formula	space group	method	mean atomic volume [Å³ per atom]	experiment
Ac2Ni2I	P-6m2	r2SCAN+rVV10	28	-
GaInMgSe4	I-4	r2SCAN+rVV10	26	-
AuPbRa2	Fm-3m	r2SCAN meta-GGA	39	-
CaAgZn	Pnma	r2SCAN meta-GGA	22	-
LaNbO6Ti	P3	r2SCAN meta-GGA	14	-
Ba3Ge3H2	C2/m	r2SCAN+rVV10	28	-
BaH3Pd	I4/mcm	r2SCAN meta-GGA	13	-
BiCdNa	F-43m	r2SCAN meta-GGA	29	-
IrLiSb	P4/nmm	r2SCAN meta-GGA	18	-
CaMgN2Ni2	P-4m2	r2SCAN meta-GGA	13	-
AgCuLi2Te2	Pmc2_1	r2SCAN+rVV10	20	-
CsTlSn2Te4	I222	r2SCAN+rVV10	37	-
AlLi3SrTe4	P-43m	r2SCAN meta-GGA	33	-
CuFSSr	P4/nmm	r2SCAN meta-GGA	17	volume 16.94 Å³/atom (diffraction)
AuBiTh	P-6m2	r2SCAN+rVV10	26	-
IrO4Pd	P2/m	r2SCAN meta-GGA	11	-
Ga2KLiSb2	P3m1	r2SCAN+rVV10	27	-
ScB	R-3m	r2SCAN meta-GGA	14	-
BiN2Y	R-3m	r2SCAN+rVV10	16	-
Au3Bi2Li	R-3m	r2SCAN meta-GGA	21	-
NbO2(ClO2)	P1	r2SCAN+rVV10	15	-
KNbSTe	P6_3mc	r2SCAN meta-GGA	24	-
Tl2PdSe2	Pbam	r2SCAN+rVV10	25	-
LiS2Sc	P3m1	r2SCAN meta-GGA	20	-